DFT results

According to LDA+U, hexagonal GdHBr<sub>2</sub> in P6<sub>3</sub>/mmc has a net magnetic moment of 1.75 μB per atom.

At the rev-vdW-DF2 level, Sc2TiZn3 in Cmmm shows a net magnetic moment of 0.14 μB per atom.

At the GAM level, hexagonal Co-Zn-Ga-Pb compound Co<sub>6</sub>ZnGaPb<sub>4</sub> in P6/mmm (remark: doubtful) shows a net magnetic moment of 0.71 μB per atom.

According to HISS, In3TiAl2Sb6 in Pmm2 has a net magnetic moment of 0.08 μB per atom.

According to r²SCAN, cubic manganese aluminum telluride MnAlTe in F-43m (remark: not the ground state) has a net magnetic moment of 1.33 μB per atom.

At the rVV10 level, VSnS3Se in Pm shows a net magnetic moment of 0.12 μB per atom.

According to BEEF-vdW, Fe3Ge in Fm-3m has a net magnetic moment of 1.48 μB per atom. When it is measured, the saturation moment per atom is 1.323 μB (saturation magnetisation).

At the PBEsol level, tetragonal Ni-Ag compound Ni<sub>5</sub>Ag in P4/mmm (on the lattice of Ni5Cu) shows a net magnetic moment of 0.45 μB per atom.

At the r²SCAN level, orthorhombic manganese aluminum gallium silicide Mn<sub>6</sub>Al<sub>2</sub>GaSi<sub>3</sub> in Immm shows a net magnetic moment of 1.20 μB per atom.

According to PBEsol, trigonal calcium manganese phosphide CaMn<sub>2</sub>P<sub>2</sub> in P-3m1 (+0.75% uniaxial strain along [0001]) has a net magnetic moment of 0.67 μB per atom.

According to r²SCAN, tetragonal lead chromium oxide Pb<sub>2</sub>CrO<sub>4</sub> in I4/mmm has a net magnetic moment of 0.29 μB per atom.

At the r²SCAN level, CrNiP in P-62m shows a net magnetic moment of 1.01 μB per atom. Experiment gives CrNiP (Pnma) a net moment of 0.272 μB/atom (with 9.7% by weight of a second CrNiP phase, at 4.2 K, from an Arrott plot of magnetisation, on a polycrystal).